DFT results

## tetragonal Nb₄N₃
r²SCAN+SOC results
E_f: -1.14 eV/atom

## La₂Rh₂Ag (No. 10), -1.2% biaxial strain in the (001) plane
PET-MAD-S 1.6 (machine-learned potential) results
total energy per atom referenced to zero strain: 3.143 meV per atom
mean in-plane normal stress in the tension-positive convention: -1.820 GPa

## W₃Te₅O (No. 8)
HSE06 results
theoretical Eg (direct): 1.371 eV

## Ti₂PdCu (No. 123), on the lattice of Sc2PdCu
HSE06 results
remark: doubtful
minimum optical phonon frequency ω_min at the Γ point (imaginary modes negative): 31.09 cm^-1

## V₃S₂ (No. 139), at 1.5 GPa
PBEsol+DMFT results
largest persistent d-electron local moment in the paramagnet: 0.185 Bohr magnetons
instantaneous d-shell moment (maximum over sites): 1.842 Bohr magnetons
QP mass enhancement: 1.264

## La₂Co₈AlGa (No. 71)
SevenNet-l3i5 (machine-learned potential) results
remark: doubtful: it relaxed to a cell whose proportions differ from the given one's by over 8%
V/N: 14.9 Å3/atom

## CoNiP (No. 189), on the lattice of RhNiP
r2SCAN results
magnetic moment per atom: 0.42 Bohr magnetons per atom

## MnPb4 (Im-3m)
MACE-MPA-0 (machine-learned potential) results
bulk modulus: 32 GPa

## Pb2SiGe3 (Imm2)
SevenNet-l3i5 (machine-learned potential) results
minimum optical phonon frequency ω_min at the Γ point (imaginary modes negative): 31.38 cm^-1

## ZrFe3Co2 (Imm2)
r²SCAN+rVV10 results
E_f: -0.16 eV/atom

## LuAgSSe (R-3m), +3% biaxial strain in the (11-20) plane, other dimensions held
PBEsol results
minimum optical phonon frequency ω_min at the Γ point (imaginary modes negative): 36.01 cm^-1

## Sr₂MgAg (No. 99)
HSE06 results
electronic density of states near the Fermi level (within about 0.2 eV): 0.318 states/eV per atom
mean Fermi speed: 6.086 10⁵ m/s
arithmetic mean of the Voigt and Reuss shear moduli: 13.00 GPa
VRH-averaged elastic modulus E: 32.62 GPa
c11: 39.11 GPa
c12: 11.93 GPa

## PbGe₂SSe₂ (No. 164)
PBEsol results
electronic density of states near the Fermi level (within about 0.2 eV): 0.011 states/eV per atom
arithmetic mean of the Voigt and Reuss shear moduli: 41.09 GPa
VRH-averaged elastic modulus E: 101.1 GPa
c11: 111.5 GPa
c12: 25.10 GPa
c13: 46.62 GPa

## MnHfCl₆ (No. 148)
WC results
magnetic moment per atom: 0.62 Bohr magnetons per atom

## Zr₃W₂AlC₂ (No. 156)
HSE06 results
remark: doubtful: it includes the strain energy of another functional's geometry
E_f: -0.26 eV/atom

## Pb2CuO4 (I4/mmm)
TM results
electronic density of states near the Fermi level (within about 0.2 eV): 0.402 states/eV per atom

## PoO2 (Fm-3m), +3% biaxial strain in the (001) plane
LDA+SOC results
minimum optical phonon frequency ω_min at the Γ point (imaginary modes negative): 45.90 cm^-1

## Zn₂GeSiP₄ (No. 82)
HSE06 results
theoretical Eg (direct): 2.094 eV

## AlB₃P₂As₂ (No. 156)
r2SCAN results
minimum optical phonon frequency ω_min at the Γ point (imaginary modes negative): 75.17 cm^-1

## Al₃NPAs (No. 44), -1% biaxial strain in the (001) plane
r2SCAN results
lattice parameter along the a axis: 3.640 Å
cell parameter along the b axis: 3.644 Å
lattice constant c: 15.31 Å
ρ_calc: 3.284 g/cm3
average nearest-neighbor distance ⟨dNN⟩: 2.176 Å
shortest N nearest-neighbour distance: 2.017 Å

## HgGa₄P₄Te (No. 160)
LDA results
V/N: 22.0 Å3/atom

## Ru₃Al₅ (No. 10)
PBEsol results
intrinsic resistivity at 300 K: 33.1 μΩ-cm

## KAuBr₂ (No. 166)
optB88-vdW results
V/N: 43.7 Å3/atom

## YPdAu₄ (No. 216)
HSE06 results
electronic density of states near the Fermi level (within about 0.2 eV): 0.482 states/eV per atom

## Pb₂Sn₂Se₃Te (No. 47)
PBEsol results
V/N: 28.6 Å3/atom

## Mg₂Hg₂S₃Se (No. 160), -1% biaxial strain in the (11-20) plane
HSE06 results
lattice strain Δd/d0 of the (11-20) planes: 0.955 %

## KMgBi (No. 129), at 8 GPa
HSE06 results
theoretical bandgap energy: 1.78 eV
measured: KMgBi (P4/nmm) at ambient pressure: band gap 0.02 eV (single crystal, 5.2 K, scanning tunnelling spectroscopy)

## ordered Al₀.₇₅In₀.₂₅N (No. 215)
PBEsol results
arithmetic mean of the Voigt and Reuss shear moduli: 96.26 GPa
VRH-averaged elastic modulus E: 245.7 GPa
maximum phonon frequency at Γ (simulation cell): 674.4 cm^-1
E_mix (ref. AlN and InN, both F-43m): 48.87 meV per atom
Poisson's ratio from the Hill-averaged bulk and shear moduli: 0.276
Vickers hardness (empirical model): 14.54 GPa

## TiIrCoGe (I-4m2), -1% uniaxial strain along [001]
SG4 results
total energy per atom referenced to zero strain: 1.112 meV per atom
uniaxial stress σ (positive in tension): -2.636 GPa

## Ca₃La₃As₂PS₃ (No. 8)
HSE06 results
theoretical bandgap energy: 1.29 eV

## Ni2MoWGe4Si4 (C222)
r2SCAN results
ρ_calc: 7.913 g/cm3
average nearest-neighbor distance ⟨dNN⟩: 2.578 Å
lattice parameter along the a axis: 8.096 Å
cell parameter along the b axis: 9.303 Å
lattice constant c: 4.458 Å
⟨d⟩ from the Ni site to its 14 NNs: 2.826 Å

## RbIrF₆ (No. 166)
r2SCAN results
E_f: -2.14 eV/atom